DFT results

| crystal | symmetry | system | measured | method | theoretical band gap [eV] |
|---|---|---|---|---|---|
| Sc3AgIn2 | P4/mmm | - | - | N12 | 0.0 |
| RbKAuAs | Ama2 | at 6 GPa | - | HSE06 | 1.5 |
| Ga2Al3P3Sb2 | R3m | on the lattice of Ga2Al3P3As2 | - | v2-sregTM | 0.0 |
| TaMo3 | Immm | +4.5% shear strain between [010] and [001] | - | HSE06 | 0.0 |
| TiPtSSe3 | Pm | +1.5% biaxial strain in the (100) plane | - | PBEsol+DMFT | 0.3 |
| Ta3Mo5 | P4/mmm | - | - | HSE12s+SOC | 0.0 |
| PtAgCu2 | P4mm | - | - | HSE12s+SOC | 0.0 |
| ZrPt2SSe5 | P3m1 | - | - | MS-B86bl | 0.0 |
| HfSnO4 | I4_1/a | - | - | LC-ωPBE | 10.7 |
| tetragonal perovskite strontium stannate | - | - | SrSnO3 (Pnma): band gap = 4.1 eV | DD-PBE0 | 4.2 |
| NbAu | P4/nmm | - | - | rev-vdW-DF2 | 0.0 |
| wakefieldite (yttrium orthovanadate) | - | +3% shear strain between [001] and [100] | unstrained YVO4 (I41/amd): band gap = 3.7 eV (phosphor host, Eu activated) | LDA | 2.9 |
| Cu3O | P-31m | - | - | AM05 | 0.0 |
| α-zinc diphosphide | P4_32_12 | -0.75% uniaxial strain along [001] | unstrained ZnP2 (P41212): band gap = 2.18 eV (single crystal, 293 K) | PBEsol | 1.3 |
| HfSn3O8 | C2/m | - | - | PBEsol | 1.9 |
| Ti2RuZn | P4/mmm | -1% uniaxial strain along [001] | - | HSE06 | 0.0 |
| lead metastannate (PbSnO3) | R-3 | at 9 GPa | PbSnO3 (Fd-3m) at ambient pressure: band gap = 2.8 eV (powder, UV-vis diffuse reflectance) | HSEsol | 3.4 |
| vanadium pentafluoride (VF5) | P4/n | - | - | vdW-DF2 | 3.0 |
| ordered GaAs0.75P0.25 | Cm | - | GaAs0.75P0.25 (alloy, F-43m): band gap = 1.72 eV (film, photoluminescence) | r2SCAN | 1.2 |
| BaPtSn | P-6m2 | - | - | HSE06 | 0.0 |
| Ag2CdGeS2Te2 | C2 | - | - | TM | 0.8 |
| ordered Mg0.5Zn0.5O | C2/m | at 5 GPa | Mg0.5Zn0.5O (alloy): band gap = 4.5 eV (film) | HSE06 | 4.2 |
| SrZnSi | P6_3/mmc | - | - | r2SCAN | 0.0 |
| MgLa2TiO6 | C2/m | - | - | HSE06 | 5.0 |
| AgZnSn | F-43m | - | - | HSE06 | 0.0 |
| SrTaN2 | R-3m | on the lattice of CaTaN2 | - | HSEsol+SOC | 0.0 |
| Na2CaGeCl6 | R3 | - | - | r2SCAN | 4.4 |
| LiYTe2 | I41/amd | - | - | HSE06 | 1.6 |
| chromium trichloride (CrCl3) | R-3c | on the lattice of MoCl3 | unstrained CrCl3 (monoclinic layered, C2/m): optical gap = 3.1 eV (optical transmission) | PBEsol | 0.9 |
| WPd2 | Immm | +1% biaxial strain in the (001) plane | - | PBEsol+DMFT | 0.0 |
| YSc5N6 | P-3m1 | - | - | HSE12s+SOC | 1.0 |
| InMnGaF6 | P312 | -3% biaxial strain in the (0001) plane | - | PBEsol0 | 5.1 |